Simulation summary

Q: What does PBEsol give for Al2 P1 Sb1 (R3m) (remark: without LO-TO splitting)?
A: The highest phonon wavenumber at q = 0 (without LO–TO splitting) is 414 cm⁻¹.

Q: What does PBEsol give for AgNi (P4/mmm) (+2.4% uniaxial strain along [001])?
A: The magnetic moment per atom is 0.13 μ_B/atom.

Task: estimate the PBE result for Cu2 Ga1 In1 O4 (P-3m1) (+2.4% biaxial strain in the (10-10) plane, other dimensions held).
Answer: lowest optical-branch frequency at the BZ center (negative for an imaginary mode) 49.81 cm⁻¹

Task: estimate the r²SCAN result for PbGe2C (P3m1) (-3% biaxial strain in the (0001) plane).
Answer: density of states within about 0.2 eV of the Fermi energy 0.382 states/eV per atom and avg. Fermi velocity v_F 6.549 10⁵ m/s

Q: What does WC give for Al1 O3 Sc1 (I4/mcm) (at 16 GPa)?
A: The volume per atom is 8.8 Å3/atom.
Measurements on Al1 O3 Sc1 (Pnma) at ambient pressure find a volume of 9.30 Å³/atom (283 K, diffraction).

Task: estimate the MACE-MPA-0 (machine-learned potential) result for Al2 Cu2 Ti3 (I4mm).
Answer: volume per atom 14.9 Å3/atom

Task: estimate the PBE result for an atomically thin sheet of Mo2 S3 Se1 (-1.5% uniaxial strain along a shortest lattice vector) (remark: doubtful).
Answer: VBM depth below vacuum 5.52 eV

Q: What does PBE give for C2 Fe1 N1 Sr1 (P4/mmm)?
A: The volume per atom is 12.7 Å3/atom.

Task: estimate the PBEsol result for Li2PdGa (F-43m) (remark: without LO-TO splitting).
Answer: highest phonon wavenumber at q = 0 (without LO–TO splitting) 426 cm⁻¹

Q: What does LDA give for Cd2 S1 Te1 (P-4m2) (+1.5% biaxial strain in the (110) plane)?
A: The calculated band gap is 0.43 eV.

Q: What does PBE give for O4 Si1 Sn1 (F-43m) (remark: doubtful)?
A: The hole eff. mass (directional harmonic avg.) is 2.584 m₀.

Task: estimate the PET-MAD-S 1.6 (machine-learned potential) result for C1 Hf2 N3 Nb3 Si1 (Imm2).
Answer: lowest optical-branch frequency at the BZ center (negative for an imaginary mode) -41.15 cm⁻¹

Task: estimate the PBE+U result for La4TiV2O12 (P1).
Answer: lattice constant a 5.571 Å, b 5.597 Å and lattice parameter c 9.325 Å

Q: What does PBE give for C1 N1 Nb1 Ta1 (P4/mmm)?
A: The ΔE_f is -0.79 eV atom⁻¹.

Task: estimate the PBEsol result for tetragonal SrTiO3 (+1.5% shear strain between [110] and [001]) (remark: doubtful).
Answer: hole eff. mass (directional harmonic avg.) 1.479 m₀

Q: What does r²SCAN give for O4 Ta1 Ti1 (Cmmm)?
A: The density of states within about 0.2 eV of the Fermi energy is 0.463 states/eV per atom, the spin polarisation in the vicinity of the Fermi level is 76.17 % and the maximum site-projected spin moment is 0.552 Bohr magnetons.

Q: What does r²SCAN give for Ag1 Er1 Ni4 (F-43m) (-1.5% biaxial strain in the (001) plane) (remark: doubtful: the run may have ended in a false, metastable or unconverged electronic or spin state)?
A: The magnetic moment per atom is 0.73 μ_B/atom.

Q: What does PET-OMAD-S (machine-learned potential) give for hexagonal diamond Si (P63/mmc) (+1.6% uniaxial strain along [0001]) (remark: without LO-TO splitting)?
A: The highest phonon wavenumber at q = 0 (without LO–TO splitting) is 497 cm⁻¹.
Experimentally, unstrained Si (4-layer polytype, P63/mmc) has a highest zone-centre phonon of 516 cm⁻¹ (powder, Raman at room temperature).

Q: What does HSE06@PBE give for Hg1 Mg1 Se2 (Pm) (+0.5% biaxial strain in the (001) plane)?
A: The calculated band gap is 1.33 eV.

Q: What does r²SCAN give for AuInO2 (R-3m) (remark: without LO-TO splitting)?
A: The highest phonon wavenumber at q = 0 (without LO–TO splitting) is 644 cm⁻¹.

Task: estimate the PBEsol result for Cd1 Mg2 O6 W1 (Imm2).
Answer: ΔE_f -2.02 eV atom⁻¹

Task: estimate the MACE-MPA-0 (machine-learned potential) result for Cd3 Mg1 O8 Zn4 (P3m1).
Answer: bulk modulus 104 GPa

Q: What does rigid-ion Morse (force field) give for Mg4 Mn1 O5 (I4/mmm) (-1% biaxial strain in the (001) plane)?
A: The volume per atom is 9.7 Å3/atom.

Q: What does PBEsol give for Al1 B1 Sb2 (P-4m2) (+2.4% uniaxial strain along [110])?
A: The volume per atom is 23.3 Å3/atom.

Q: What does PET-OMAD-S (machine-learned potential) give for O5 Sn1 W1 (Amm2)?
A: The volume per atom is 14.0 Å3/atom.

Task: estimate the PET-OMAD-S (machine-learned potential) result for Ge1 Si2 Sn1 (P3m1) (+1.5% biaxial strain in the (0001) plane).
Answer: volume per atom 24.5 Å3/atom

Task: estimate the PBEsol result for Mo1 N3 Zr2 (P-3m1).
Answer: density of states within about 0.2 eV of the Fermi energy 0.490 states/eV per atom

Q: What does PBE give for cubic double perovskite La2CoFeO6?
A: The calculated band gap is 0.41 eV.

Q: What does PBEsol give for TiSiO4 (Cmmm) (at 5 GPa)?
A: The calculated band gap is 1.04 eV.

Task: estimate the BLYP result for a sheet of SnPtS4 (+2% uniaxial strain along a shortest lattice vector).
Answer: E(ε) − E(0) 3.434 meV per atom and uniaxial stress as force per unit width (positive for tension) 1.452 N/m

Task: estimate the MACE-MPA-0 (machine-learned potential) result for Cu2 In1 O4 Sc1 (C2/m).
Answer: ΔE_f -1.87 eV atom⁻¹

Task: estimate the PET-MAD-S 1.6 (machine-learned potential) result for Se2 Sn1 Zn1 (R-3m).
Answer: VRH shear modulus G 22.86 GPa, VRH Young's modulus 61.19 GPa, C11 91.81 GPa, C12 52.17 GPa, C13 44.95 GPa and C33 100.6 GPa